At the LDA level, Mg4CdZnO6 (space group No. 164) (+2% [11-20] uniaxial strain, lateral dimensions fixed) shows a computed smallest direct gap of 1.944 eV.
According to SevenNet-0 (machine-learned potential), Ti3MoCo2 (space group No. 42) has a G_Hill of 26.97 GPa and a Young's modulus E in the Hill approximation of 76.68 GPa.
At the PET-OMat-S (machine-learned potential) level, a nanosheet of vanadium disulfide shows an average in-plane Young's modulus of the sheet of 79.47 N/m.
At the r2SCAN level, Sr2CuO3 (space group Immm) (-0.75% uniaxial strain along [010]) shows a maximum first-shell bond length around copper of 1.955 Å and a mean transverse strain ε_trans of 0.198 %.
According to PBE, fcc iron (space group No. 225) (remark: not the ground state) has a volume per atom of 11 Å³/atom. As measured, Fe (Fm-3m) has a volume of 11.58 Å³/atom (diffraction).
At the LAK level, cubic lead hafnate shows a computed bandgap of 3.0 eV. In experiments on PbHfO3 (perovskite, Pbam), the band gap is 3.4 eV (optical measurement).
According to AM05, ordered TiSi0.75Ge0.25 (space group No. 10) (at p = 5 GPa) has a density of states within about 0.2 eV of the Fermi energy of 0.569 states/eV per atom.
At the LDA level, gamma-gallium selenide (biaxial ε∥ = -1.5%, (0001) plane) shows a volume per atom of 23 Å³/atom. As measured, unstrained GaSe (P63/mmc) has a volume of 24.24 Å³/atom (diffraction).
At the r²SCAN+SOC level, Ga13Ge2 (space group No. 166) shows a computed bandgap of 0.0 eV.
According to r2SCAN, Ba3PtCrO6 (space group No. 15) has a net magnetization of 0.0 μB/atom.
According to rev-vdW-DF2, rhenium ditelluride (space group No. 160) (at p = 1.5 GPa) has an a-axis lattice constant of 3.681 Å, a unit cell dimension c of 19.22 Å, a calculated density of 9.752 g/cc, a mean NN distance of 2.694 Å, a shortest Re–neighbor distance in the first coordination shell of 2.694 Å and a maximum first-shell bond length around rhenium of 2.695 Å. Measurements on ReTe2 (orthorhombic, Pbca) at ambient pressure find a density of 9.712 g/cm³ (calculated from lattice constants).
According to rev-vdW-DF2, bismuth ferrite (space group No. 99) (+1.6% (001) biaxial strain, out-of-plane dimension fixed) has a net magnetization of 0.0 μB/atom. In the lab, BiFeO3 (perovskite) shows a saturation moment per atom of 0.01 μB (in a saturating field, 5 K, weak ferromagnetism of canted antiferromagnet, epitaxial film, SQUID magnetometry).
According to PBEsol, Ga3AlAs3Sb (space group No. 8) (-1.6% [001] uniaxial strain) has an electron band mass of 0.04 m_e.
At the LDA level, YV2CoH6 (space group No. 38) shows a volume per atom of 8 Å³/atom.
According to r2SCAN, Fe2PtPd2Ni3 (space group Pmm2) has a density of states within about 0.2 eV of the Fermi energy of 0.637 states/eV per atom, a spin polarisation in the vicinity of the Fermi level of -46.74 % and a largest on-site spin moment of 3.405 Bohr magnetons.
According to rVV10, Ca2TiNbO6 (space group No. 123) (remark: doubtful: it includes the strain energy of another functional's geometry) has a formation energy from the elements of -3.1 eV/atom.
According to PBEsol, titanium dioxide(B) (space group No. 12) has a formation energy from the elements of -3.2 eV/atom. Experimentally, TiO2 (P42/mnm) has a formation enthalpy of -943.9 kJ/mol (298 K, CODATA review of thermochemical data).
At the r2SCAN level, CdSnHg2S4 (space group Pmmm) (remark: doubtful) shows a formation energy from the elements of -0.3 eV/atom.
At the r²SCAN+rVV10 level, Pb2SnTiO6 (space group No. 99) shows a bulk elastic modulus of 136 GPa.
At the PET-MAD-S 1.6 (machine-learned potential) level, BaTiTe3 (space group No. 194) (biaxial ε∥ = +1%, (0001) plane) shows a volume per atom of 32 Å³/atom.
According to PBEsol, VCoAg (space group No. 44) (remark: doubtful) has a density of states within about 0.2 eV of the Fermi energy of 1.018 states/eV per atom and a Fermi-surface average of vF of 1.791 10⁵ m/s.
At the PBE+D3(BJ) level, ordered Mo0.5W0.5Se2 (space group No. 187) shows a formation energy from the elements of -0.6 eV/atom.
At the PBEsol level, Ba2AgSb (space group Fm-3m) (-1.5% biaxial strain in the (001) plane) (remark: without LO-TO splitting) shows a top zone-centre optical mode of 100 cm-1.
According to PBEsol, Ga2AlAs3 (space group I-4m2) has a volume per atom of 23 Å³/atom.
At the PBEsol level, C3Si2 (space group No. 160) (+1.5% (0001) biaxial strain, out-of-plane dimension fixed) shows a computed smallest direct gap of 1.397 eV.
According to PET-OMat-S (machine-learned potential), SnSi3C2Ge2 (space group No. 8) (-1% [100] uniaxial strain) has a strain energy per atom of 1.149 meV atom⁻¹ and a uniaxial stress σ (positive in tension) of -2.104 GPa.
At the WC level, ordered K0.5Na0.5F (space group No. 166) (+2.25% [11-20]/[0001] shear strain) shows a computed bandgap of 6.2 eV.
According to PW91, IrNi3Si8 (space group No. 123) has a density of states within about 0.4 eV of the Fermi energy of 0.222 states/eV per atom.
At the PBEsol level, CrMnO4 (space group Cmmm) shows a formation energy from the elements of -1.9 eV/atom.
At the r2SCAN level, Ta3SiC4 (space group No. 215) (+2% [001] uniaxial strain) shows a calculated density of 9.696 g/cc, a mean NN distance of 1.989 Å, a shortest Ta–neighbor distance in the first coordination shell of 2.093 Å, a maximum first-shell bond length around tantalum of 2.095 Å and a mean transverse strain ε_trans of -0.713 %.
According to WC, AgNiAsCl (space group R3m) (remark: doubtful: it includes the strain energy of another functional's geometry) has a formation energy from the elements of -0.1 eV/atom.
According to PBE, TiAgGa2 (space group No. 225) has a calculated density of 7.307 g/cc, a mean NN distance of 2.793 Å, an a-axis lattice constant of 6.450 Å and an average distance from the Ga site to its 8 nearest neighbors of 2.793 Å.